Computed values

[r²SCAN+U] Ni3O4 (space group C2/m): maximum magnetic moment on an individual atom = 1.68 Bohr magnetons, μ_0M_s = 0.00 T, abs((N_↑ − N_↓)/(N_↑ + N_↓)) at EF = 100 %, E(lowest non-FM order) − E(FM) = -40 meV per magnetic atom
[DFT (PBEsol)] MgCoIn2 (space group P42/mnm): calculated Eg = 0.00 eV
[r²SCAN+rVV10] CaMgSn2S4 (space group No. 160): V/N = 22.3 A^3/atom
[r²SCAN+rVV10] CH2ClF (space group No. 4), (012) surface plane: surface energy σ = 0.17 J/m2
[r²SCAN+rVV10] CsTl3Sn4S6 (space group No. 2), (20-1) surface plane: surface energy σ = 0.32 J/m2
[HSE06 hybrid DFT] Zr3WS8 (space group No. 149), carriers: holes (remark: or more): largest eigenvalue of the HSE06 hole effective mass tensor = 50 mₑ
[r²SCAN+rVV10] MgBeSe2 (space group No. 122): magnetic moment per atom = 0.00 Bohr magnetons per atom
[r2SCAN meta-GGA] Nb5TcNi2B6 (space group No. 8), spin-orbit: if heavy: electrical resistivity due to phonon scattering at 300 K in the direction of highest conductivity (r²SCAN plus any spin-orbit coupling correction) = 31.13 μΩ-cm, resistivity along the most resistive direction divided by that along the least resistive (r²SCAN, any spin-orbit correction included) = 1.82, electrical resistivity due to phonon scattering at 77 K in the Ziman approximation, using r2SCAN with any correction for spin-orbit interaction = 3.12 μΩ-cm, (1/ρ)(dρ/dT) of the phonon-limited resistivity at 300 K in r2SCAN with any SOC correction = 0.446 % per K, r2SCAN Drude scattering time τ of electrons at 300 K, including any SOC correction = 14.2 fs, plasma frequency ωp (r²SCAN, with any spin-orbit correction) = 2.88 eV
[r²SCAN+rVV10] GaPO4 (space group No. 82): bulk modulus B = 27 GPa
[optB86b-vdW] Si(SO4)2 (space group P-3): magnetic moment per atom = 0.00 Bohr magnetons per atom
[r2SCAN meta-GGA] Zr2N (space group No. 141): magnetic moment per atom = 0.00 Bohr magnetons per atom
[DFT-LDA] MgPdF6 (space group No. 201): magnetic moment per atom = 0.00 Bohr magnetons per atom
[HSE06 hybrid DFT] Ca2Pb (space group No. 62): calculated minimum vertical gap between the valence and conduction bands = 0.37 eV [experiment: band gap 0.46 eV (temperature dependence of resistivity)]
[DFT (PBEsol)] ScHfZnGa3Al10 (space group No. 99): magnetic moment per atom = 0.00 Bohr magnetons per atom
[Eliashberg theory (on r²SCAN's linear response, with PBEsol's spin-orbit correction)] Ge4Te5 (space group No. 164), spin-orbit: if heavy: clean-limit coherence length (r2SCAN, with any SOC correction) = 69 nm, r2SCAN Fermi-surface spread of the superconducting gap Δk, including any spin-orbit correction = 32 %, r2SCAN λ⟨ω²⟩ with spin-orbit correction where applied = 85 meV²
[r2SCAN meta-GGA] Y3InC2 (space group Pmmn): maximum magnetic moment on an individual atom = 0.15 Bohr magnetons, μ_0M_s = 0.00 T, abs((N_↑ − N_↓)/(N_↑ + N_↓)) at EF = 0.00 %, E(lowest non-FM order) − E(FM) = -14 meV per magnetic atom
[Boltzmann equation in PET-OMAD, on a structure that the potential relaxed and DFT didn't] Nb2SiTe4 (space group No. 2), temperature: 300: average phonon thermal conductivity at 300 K from Boltzmann transport with an ML potential = 9.87 W/m·K, lattice thermal conductivity (LTC) along the highest-LTC direction, MLFF-based BTE, 300 K = 14.32 W/m·K, lowest directional lattice thermal conductivity at 300 K from the Boltzmann transport equation with a machine-learning interatomic potential = 1.56 W/m·K, κL,max/κL,min at 300 K (MLIP, BTE) = 9.16, average isotopically pure lattice thermal conductivity at 300 K (BTE, machine-learning potential) = 10.05 W/m·K, mean ratio of phonon linewidth to phonon frequency at 300 K from the Boltzmann equation with MLIP force constants = 1.03 %
[phonons alone in r²SCAN, at 300 K] ScZr2N3 (space group No. 164), spin-orbit: if heavy: ρph(300 K) from r2SCAN with any SOC correction = 17.07 μΩ-cm, conduction-electron mean free path at 300 K calculated with r2SCAN plus any correction for spin-orbit interaction = 6.3 nm
[r2SCAN meta-GGA] Sc2ZrN3 (space group No. 71): crystal density = 5.33 g/cm^3, energy relative to competing phases = -1 meV per atom, cohesion energy = 6.83 eV atom⁻¹, Fermi-level density of states = 0.19 per eV per atom
[r²SCAN+rVV10] NaNiGa2 (space group No. 63): bulk modulus B = 30 GPa
[r2SCAN meta-GGA] Hf3TaBe4Ge4 (space group No. 164), (10-14) surface plane: WF = 4.46 eV
[r2SCAN meta-GGA] MgTi2N3 (space group No. 71), spin-orbit: if heavy: electrical resistivity due to phonon scattering at 300 K in the direction of highest conductivity (r²SCAN plus any spin-orbit coupling correction) = 22.83 μΩ-cm, resistivity along the most resistive direction divided by that along the least resistive (r²SCAN, any spin-orbit correction included) = 1.57, electrical resistivity due to phonon scattering at 77 K in the Ziman approximation, using r2SCAN with any correction for spin-orbit interaction = 1.41 μΩ-cm, phonon-limited TCR at 300 K = 0.473 % per K, r2SCAN Drude scattering time τ of electrons at 300 K, including any SOC correction = 8.9 fs, plasma frequency ωp (r²SCAN, with any spin-orbit correction) = 4.57 eV
[r2SCAN meta-GGA] LiGe (space group No. 141): middle principal plasma frequency normalised by the highest = 1, solar absorptivity of a planar surface = 30 %, visible light transmittance of a film 10 nm thick = 17 %, quasi-static Q_LSPR (−ε1/ε2) at 633 nm = 0.35, power reflection coefficient at 633 nm = 67 %, absolute reflectance anisotropy between polarizations at 633 nm = 10 points
[r²SCAN+rVV10] Al8C5S2 (space group No. 164), temperature: 300: κL along the highest-κ direction at 300 K (r2SCAN, BTE) = 31.93 W/m·K, isotope-pure κph at T = 300 K, averaged over directions (BTE, r2SCAN) = 22.36 W/m·K, four-phonon contribution to the total scattering rate of heat-carrying phonons at 300 K (BTE, r2SCAN) = 3.7 %, Λ50 at 300 K (phonon BTE, r2SCAN) = 71.6 nm, lattice thermal conductivity along the a axis at 300 K from the Boltzmann transport equation with r2SCAN = 31.93 W/m·K, lattice contribution to the thermal conductivity along b at 300 K (Boltzmann transport, r2SCAN meta-GGA) = 31.93 W/m·K